First-principles data

C$_{19}$H$_{14}$F$_{6}$N$_{2}$ in P$\bar{1}$, No. 2 / HSE06+D3 / theoretical band gap: 2.7 eV
KAg2PCl6 in R3 / r²SCAN (remark: doubtful: it relaxed to a cell whose proportions differ from the given one's by over 8%) / volume: 27 Å³/atom
Mg$_{4}$Sn$_{3}$S$_{7}$ (magnesium tin sulfide) in Imm2, No. 44, at 1 GPa / HSE / longest distance from Mg to its first shell of neighbours: 2.764 Å / change in volume: -1.589 %
Pd-Ag compound PdAg$_{3}$ in P6$_{3}$/mmc, No. 194 / SCAN (remark: doubtful: it includes the strain energy of another functional's geometry) / formation energy: -0.1 eV/atom
La$_{2}$SbSe in P4/mmm, No. 123 / GGA-PBEsol / density of states within about 0.4 eV of the Fermi level: 0.463 states/eV per atom / energy relative to the R-3m order: 17.59 meV/atom
SNF in P$\bar{4}$2$_{1}$c, No. 114 / r²SCAN+D3(BJ) / median energy of the optical transitions: 8.836 eV
TiVN$_{2}$ (titanium vanadium nitride) in C2/m, No. 12, -0.75% uniaxial strain along [001] / GGA-PBEsol / density of states within about 0.2 eV of the Fermi level: 0.386 states/eV per atom / energy relative to the unstrained cell: 0.707 meV/atom / uniaxial stress, positive in tension: -3.205 GPa
LaNi$_{2}$S$_{4}$ (lanthanum nickel sulfide) in I4$_{1}$/a, No. 88, spins ferromagnetic / GGA-PBEsol / net magnetic moment: 0.1 μB/atom
HfZrTi$_{2}$S$_{4}$Se$_{4}$ in C2/m, No. 12, at 4 GPa / SCAN+rVV10 / theoretical band gap: 0.0 eV
Zr-Ag-Zn compound ZrAgZn in P$\bar{6}$2m, No. 189 / PET-MAD-S 1.6 (machine-learned potential) / elastic constant C44: 44.35 GPa / Poisson's ratio (Hill average): 0.360 / longitudinal speed of sound in a polycrystal: 4.383 km/s / transverse speed of sound in a polycrystal: 2.050 km/s / elastic Debye temperature: 261.1 K
Mn-Ni-Bi compound Mn$_{6}$NiBi$_{2}$ in P$\bar{6}$2m, No. 189, -2% biaxial strain in the (10-10) plane / r²SCAN / lattice constant c: 3.371 Å / density: 8.102 g/cm³ / mean distance to the nearest neighbour: 2.582 Å / shortest distance from Mn to its first shell of neighbours: 2.453 Å / longest distance from Mn to its first shell of neighbours: 2.553 Å / strain normal to the (10-10) plane: 2.326 %
Ba$_{3}$CaAg$_{4}$Se$_{2}$Te$_{2}$F$_{4}$ in I4mm, No. 107 / SCAN+rVV10 / formation energy: -2.2 eV/atom
BaCa$_{3}$O$_{4}$ (barium calcium oxide) in Pm$\bar{3}$m, No. 221, on the lattice of SrCa3O4 / SevenNet-l3i5 (machine-learned potential) / shear modulus (Hill average): 62.07 GPa / Young's modulus (Hill average): 159.5 GPa / elastic constant C11: 254.9 GPa / elastic constant C12: 58.14 GPa / elastic constant C44: 45.19 GPa / Poisson's ratio (Hill average): 0.285
ScInSi$_{2}$O$_{7}$ in Imma, No. 74, -3% biaxial strain in the (001) plane, other dimensions held / GGA-PBEsol / mean electron effective mass: 0.51 m_e
Pt-Al compound Pt$_{2}$Al in P6$_{3}$/mmc, No. 194 / optB88-vdW (remark: doubtful: it includes the strain energy of another functional's geometry) / formation energy: -0.8 eV/atom; vs measured: Pt2Al (Pmma): formation enthalpy = -264 kJ/mol (quoted from the de Boer 1988 and Pretorius 1991 compilations)
Ag$_{4}$InSn$_{2}$Sb (silver indium tin antimonide) in I4/mmm, No. 139 / PET-OMat-S (machine-learned potential) / volume: 25 Å³/atom